First-principles data

Ag$_{2}$GeS$_{3}$ (Cmc2$_{1}$) by HSE06+D3 -> volume per atom 22 Å³ per atom; vs experiment: volume = 22.06 Å³/atom (diffraction)
LaO$_{4}$Pd$_{3}$ (Pm$\bar{3}$n), V$_{O}^{0}$ defect, oxygen chemical potential at its upper limit by r2SCAN -> defect formation energy 2.8 eV
O$_{16}$P$_{3}$VZn$_{6}$ (P1) by HSE06 -> theoretical energy gap 5.3 eV
BeP$_{2}$Pb (I$\bar{4}$2d), (1 1 2) slab by r²SCAN+rVV10 (remark: from the mean of two faces 0.9 eV apart; about 0.4 eV more on a face of like energy; a learned potential puts a cut that couldn't be used 0.07 J/m² lower) -> E$_{vac}$ − E$_{CBM}$ (semilocal DFT) 4.46 eV, IE (semilocal DFT) 4.75 eV